CaPtGa (space group Pnma) / r²SCAN+rVV10 / formation energy from the elements -0.97 eV atom⁻¹
NaPt4Si4 (space group #97) / r2SCAN meta-GGA / ρ 9.57 g/cm3 / ΔE vs. competing phases -58 meV/atom / E_coh 5.46 eV atom⁻¹ / N(EF) 0.13 per eV per atom
Li3PS4 (space group Pmn21) / G0W0 with the Bethe-Salpeter equation (from r²SCAN) / theoretical G0W0+BSE optical gap 4.15 eV / lowest G₀W₀-BSE excitation energy at Q = 0 4.15 eV / theoretical exciton binding energy included in the optical gap 0.81 eV
O2Si (space group #141), start: r²SCAN / GW (G₀W₀@r²SCAN) / theoretical electronic band gap 9.94 eV; vs observed: O2Si (amorphous, fused silica): band gap 9.0 eV (298 K)
AlSeI (space group P21/m) / HSE06 hybrid DFT / theoretical min. direct gap 2.56 eV
GeO3Rb2 (space group #2) / r²SCAN+U / ρ 4.25 g/cm3
In5S8 (space group F-43m) / r2SCAN meta-GGA / ρ 4.44 g/cm3 / ΔE vs. competing phases 94 meV/atom / E_coh 3.38 eV atom⁻¹ / N(EF) 0.53 per eV per atom
(PH3S)(PH3Se) (space group P21) / r²SCAN+D4 / theoretical min. direct gap 3.18 eV
AuNaO2 (space group #63) / r²SCAN+rVV10 / theoretical electronic band gap 1.42 eV
CoCs3O5 (space group #46) / r²SCAN+U / formation energy from the elements -1.25 eV atom⁻¹
AuBi2Sm (space group #129) / the free ion's multiplets / μ_eff (free f ion, 300 K) 1.6 μ_B
Ba2GaTe5Y (space group #36) / r²SCAN+rVV10 / ρ 5.58 g/cm3 / ΔE vs. competing phases 0 meV/atom / E_coh 4.26 eV atom⁻¹
AsFe3Ga (space group #187) / r2SCAN meta-GGA / mean atomic volume 13.9 Å³/atom
Fe2O5P (space group #15), transition: Néel / PBE+U linear response, Monte Carlo / Néel point calculated by the linear-response method 306 K; vs observed: Fe2O5P (Pnma): Néel temperature 250 K
Mg(HSO4)2·H2O (space group P2/c) / r²SCAN+D3 / mean atomic volume 10.4 Å³/atom; vs observed: MgH4S2O9 (P21/c): volume 10.22 Å³/atom (diffraction)
pyrargyrite Ag3S3Sb (space group #161) / HSE06+D3 / mean atomic volume 21.0 Å³/atom; vs observed: volume 21.94 Å³/atom (diffraction)
Cl4CuK2 (space group #139) / r2SCAN meta-GGA / ρ 2.30 g/cm3 / ΔE vs. competing phases 2 meV/atom / E_coh 3.16 eV atom⁻¹
P2Br7Cl11 (space group P1) / r²SCAN+D4 / formation energy from the elements -0.47 eV atom⁻¹
P2Pd3S8 (space group #164) / HSE06 hybrid DFT / theoretical min. direct gap 2.80 eV
AgSiBS4 (space group I-4) / r2SCAN meta-GGA / mean atomic volume 18.7 Å³/atom
BBe3W2 (space group #194) / DFT (PBE) / formation energy from the elements -0.22 eV atom⁻¹
Co4LuP3 (space group #123) / PBE, from the elastic constants / longitudinal sound velocity vl (polycrystalline average) 6.21 km s⁻¹ / S-wave velocity VS of the polycrystalline aggregate 3.53 km s⁻¹ / ΘD (elastic) 502 K
CaEuGd2O5 (space group #63) / DFT (PBE) / highest magnetic moment on any atom 6.73 μ_B / volume magnetization μ0M 0.00 T / absolute DOS spin polarization at EF 0.0 % / magnetic energy difference ΔE = E_other − EFM (lowest-energy other order) -13 meV per magnetic atom
InTi3 (space group #225) / r2SCAN meta-GGA / highest magnetic moment on any atom 1.44 μ_B / volume magnetization μ0M 0.40 T / absolute DOS spin polarization at EF 29 % / magnetic energy difference ΔE = E_other − EFM (lowest-energy other order) 80 meV per magnetic atom